| formula | space group | case | method | remark | result | experiment |
|---|---|---|---|---|---|---|
| Zr₄S₃Se₅ | P3m1 | - | DFT-PBEsol | - | computed smallest direct gap 0.850 eV | - |
| L12 Co₃Ta | - | - | WC | - | density of states within about 0.2 eV of the Fermi level 0.996 states/eV per atom; mean Fermi velocity 2.520 10⁵ m/s | - |
| Al₄TeSe₂S | - | ultrathin sheet, +6% in-plane biaxial strain | HSE06@PBE | - | computed smallest direct gap 2.276 eV | - |
| ZrCu | R3̄m | - | DFT-PBEsol | - | volume 17 Å³/atom | - |
| Sn₂SiGe₃ | Imm2 | (001) in-plane biaxial strain of -1% | DFT-PBEsol | - | longest distance from Ge to its first shell of neighbours 2.616 Å; strain normal to the (001) plane 0.856 % | - |
| SnGe₇S₂Se₆ | Pm | - | HSE06@PBE | - | computed smallest direct gap 1.343 eV | - |
| W₂CaSrS₆ | P4/mmm | - | DFT-PBEsol | - | lattice constant a 4.700 Å; lattice constant c 9.372 Å; density 5.516 g/cm³; mean distance to the nearest neighbour 2.518 Å | - |
| SnPbGe₂ | P4̄m2 | - | DFT-PBE | - | volume 32 Å³/atom | - |
| Ge3Si | P3m1 | -1.5% biaxial strain in the (0001) plane | DFT (LDA) | - | lowest optical phonon at the zone centre (negative if imaginary) 53.34 cm⁻¹ | - |
| B2 NiMn | Pm3̄m | - | SevenNet-l3i5 (machine-learned potential) | not the ground state | volume 12 Å³/atom | volume 13.23 Å³/atom (diffraction) |
| AlGa₂As₃ | Imm2 | (001) in-plane biaxial strain of -2% | DFT-PBEsol | - | lattice constant a 3.931 Å; lattice constant b 11.79 Å; lattice constant c 5.770 Å; density 4.860 g/cm³; mean distance to the nearest neighbour 2.436 Å; shortest distance from As to its first shell of neighbours 2.435 Å | - |
| PbSiS₃ | R3c | uniaxial strain ε = +2% along [0001] | PET-OMat-S (machine-learned potential) | - | energy relative to the unstrained cell 0.443 meV/atom; uniaxial stress, positive in tension 0.266 GPa | - |
| Al₄PbCaSe₈ | P422 | - | HSE06@PBE | - | computed smallest direct gap 3.494 eV | - |
| ScAuCl₄ | C2/m | P = 6 GPa | PBE+D3(BJ) | - | computed band gap 0.7 eV | - |
| 8H-ZnS | - | uniaxial strain ε = +4.5% along [0001] | DFT-PBE | - | mean transverse strain -0.925 % | - |
| GeHfO₄ | Cmmm | - | SevenNet-l3i5 (machine-learned potential) | - | shear modulus (Hill average) 107.5 GPa; Young's modulus (Hill average) 275.6 GPa; Poisson's ratio (Hill average) 0.282; longitudinal speed of sound in a polycrystal 6.748 km/s; transverse speed of sound in a polycrystal 3.721 km/s; elastic Debye temperature 551.3 K | - |